Relaxed structures from a DFT study of interstitial N in ZnTe (F-43m)

They can include metastable forms and reference structures, such as a clean host or a free molecule. Learned potentials proposed many of the starting structures, and made any amorphous part.

A periodic cell (NTe27Zn27, charge -1), relaxed in r2SCAN+rVV10 with forces of up to 0.27 eV/Å left:
55
Lattice="9.1221 0 -9.1221 0 9.1221 -9.1221 9.1221 9.1221 0" pbc="T T T"
Te 13.757 13.547 -16.88
Te 10.57 10.642 -16.737
Te 16.536 16.787 -16.726
Zn 12.018 9.067 -15.225
Zn 18.008 15.259 -15.205
Zn 9.261 12.272 -15.109
Zn 13.244 14.68 -14.586
Te 16.496 13.385 -14.033
Te 13.766 10.46 -13.85
Te 10.494 7.573 -13.688
Te 7.65 10.717 -13.667
Te 10.906 13.65 -13.602
Te 13.54 17.07 -13.61
N 14.686 13.985 -13.287
Zn 13.276 12.682 -12.637
Zn 12.077 6.077 -12.191
Zn 18.031 12.217 -12.188
Zn 9.261 15.146 -12.196
Zn 9.117 9.198 -12.058
Zn 5.69 6.29 -11.947
Te 10.791 10.707 -10.782
Te 10.505 4.566 -10.689
Te 7.585 7.515 -10.703
Te 13.59 7.596 -10.67
Te 7.64 13.679 -10.692
Te 4.515 10.669 -10.649
Te 16.554 10.695 -10.637
Te 10.528 16.789 -10.576
Te 13.498 13.777 -10.299
Zn 9.18 12.049 -9.277
Zn 12.033 3.045 -9.184
Zn 5.995 8.993 -9.244
Zn 11.93 9.087 -9.114
Zn 18.077 9.189 -9.107
Zn 6.019 3.114 -8.982
Zn 9.155 6.195 -9.026
Zn 2.77 6.152 -8.914
Te 7.732 10.355 -7.852
Te 4.503 7.579 -7.568
Te 13.554 10.651 -7.622
Te 7.648 4.572 -7.532
Te 10.84 7.409 -7.464
Te 10.404 13.649 -7.525
Zn 6.089 11.746 -6.521
Zn 9.205 8.947 -6.173
Zn 6.062 6.062 -6.056
Zn 12.067 12.172 -6.087
Zn 6.017 0.194 -6.036
Te 4.487 4.547 -4.573
Te 7.653 7.521 -4.553
Te 10.439 10.704 -4.602
Zn 6.062 3.073 -3.059
Zn 6.088 9.021 -3.058
Zn 2.805 0.195 -2.978
Zn 6.063 6.081 -0.113

A periodic cell (NTe27Zn27, atomic moments summing to 0.7 μB), relaxed in r2SCAN+rVV10 with forces of up to 0.21 eV/Å left:
55
Lattice="9.1221 0 -9.1221 0 9.1221 -9.1221 9.1221 9.1221 0" pbc="T T T"
Te 10.647 10.644 -16.793
Te 13.676 13.696 -16.731
Te 16.712 16.737 -16.732
Zn 9.223 12.098 -15.158
Zn 15.126 12.121 -15.206
Zn 12.169 15.217 -15.183
Zn 18.102 15.159 -15.124
Te 13.588 10.546 -13.768
Te 7.596 10.655 -13.677
Te 10.682 13.668 -13.653
Te 13.704 16.715 -13.669
Te 10.509 7.573 -13.643
Te 16.601 13.625 -13.642
Zn 12.149 6.129 -12.215
Zn 9.11 9.151 -12.145
Zn 12.238 12.177 -12.128
Zn 15.126 15.149 -12.076
Zn 9.148 15.179 -12.137
Te 10.654 4.554 -10.709
Te 7.651 7.566 -10.676
Te 13.664 7.606 -10.665
Te 4.547 10.717 -10.707
Te 16.647 10.659 -10.697
Te 7.563 13.694 -10.668
Te 10.611 16.792 -10.662
Te 10.645 10.654 -10.647
Te 13.574 13.768 -10.508
Zn 6.194 9.283 -9.328
Zn 18.17 9.199 -9.173
Zn 9.059 12.146 -9.181
Zn 15.176 12.221 -9.167
Zn 12.153 3.095 -9.139
Zn 9.184 6.063 -9.133
Zn 15.189 6.117 -9.128
Zn 12.167 9.148 -9.126
Zn 2.33 6.654 -8.467
Te 5.128 7.297 -7.962
Te 7.769 4.415 -7.636
Te 10.664 7.598 -7.608
Te 7.586 10.63 -7.593
Te 13.692 10.656 -7.614
Te 10.463 13.594 -7.531
N 3.365 7.369 -7.016
Zn 6.079 0.023 -6.081
Zn 3.063 3.071 -6.106
Zn 6.367 5.964 -6.08
Zn 2.88 9.018 -6.148
Zn 9.157 9.131 -6.094
Te 4.566 4.662 -4.669
Te 10.661 10.659 -4.575
Te 7.664 7.612 -4.54
Zn 3.072 0.025 -3.068
Zn 6.043 3.13 -3.141
Zn 6.034 9.126 -3.098
Zn 9.097 12.158 -3.061
